Calculated properties

rutile WO2 in P42/mnm by DFT (PBEsol) (remark: without LO-TO splitting) → highest-frequency Γ mode without LO–TO splitting 750 cm-1
1T-HfS2 in P-3m1, +2.4% biaxial strain in the (0001) plane, other dimensions held by PBE+D3(BJ) (remark: without LO-TO splitting) → highest-frequency Γ mode without LO–TO splitting 319 cm-1 [expt.: unstrained HfS2 (1T, P-3m1): highest zone-centre phonon = 340.2 cm⁻¹ (300 K, Raman scattering)]
AlB2-type titanium diboride, at 8 GPa by DFT (PBEsol) (remark: without LO-TO splitting) → highest-frequency Γ mode without LO–TO splitting 934 cm-1
rock-salt YSe in Fm-3m, -1.2% biaxial strain in the (001) plane by r2SCAN meta-GGA (remark: without LO-TO splitting) → highest-frequency Γ mode without LO–TO splitting 222 cm-1
ThCd2 in P6/mmm by DFT-LDA (remark: without LO-TO splitting) → highest-frequency Γ mode without LO–TO splitting 153 cm-1
ordered Mg0.5Zn0.5O in P3m1, No. 156, +3.6% biaxial strain in the (0001) plane, other dimensions held by DFT (PBE) (remark: without LO-TO splitting) → highest-frequency Γ mode without LO–TO splitting 477 cm-1
hexagonal-diamond germanium in P6_3/mmc, No. 194, +1.2% biaxial strain in the (0001) plane by LAK (remark: without LO-TO splitting) → highest-frequency Γ mode without LO–TO splitting 289 cm-1 [expt.: unstrained Ge (4-layer polytype, P63/mmc): highest zone-centre phonon = 299 cm⁻¹ (powder, Raman)]
ThSbTe in P4/nmm, No. 129 by DFT (PBEsol) (remark: without LO-TO splitting) → highest-frequency Γ mode without LO–TO splitting 155 cm-1
niobium(IV) oxide (NbO2), two-dimensional structure, -0.8% uniaxial strain along a shortest lattice vector by DFT (PBEsol) (remark: without LO-TO splitting) → highest-frequency Γ mode without LO–TO splitting 699 cm-1
cubic NaTaO3 in Pm-3m by DFT (PBEsol) (remark: without LO-TO splitting) → highest-frequency Γ mode without LO–TO splitting 588 cm-1
Si2GeSn in Pm, +3% biaxial strain in the (010) plane by DFT (PBE) (remark: without LO-TO splitting) → highest-frequency Γ mode without LO–TO splitting 407 cm-1
HfSiC2 in P63mc, -1.6% biaxial strain in the (0001) plane by DFT (PBEsol) (remark: without LO-TO splitting) → highest-frequency Γ mode without LO–TO splitting 840 cm-1
ordered CdSe0.5Te0.5 in P-4m2, No. 115, +3% biaxial strain in the (001) plane by WC (remark: without LO-TO splitting) → highest-frequency Γ mode without LO–TO splitting 167 cm-1
cubic strontium titanium oxide, +1.5% uniaxial strain along [111], other dimensions held by SevenNet-l3i5 (machine-learned potential) (remark: without LO-TO splitting) → highest-frequency Γ mode without LO–TO splitting 500 cm-1 [expt.: unstrained SrTiO3 (cubic perovskite, Pm-3m): highest zone-centre phonon = 546.1 cm⁻¹ (single crystal, 300 K, FTIR reflectivity)]
FeCoPdNi in Pmmm, No. 47 by PET-OMat-S (machine-learned potential) (remark: without LO-TO splitting) → highest-frequency Γ mode without LO–TO splitting 255 cm-1
anti-CdCl2-type cesium monoxide in R-3m, No. 166, -2.25% biaxial strain in the (0001) plane, other dimensions held by DFT (PBEsol) (remark: without LO-TO splitting) → highest-frequency Γ mode without LO–TO splitting 302 cm-1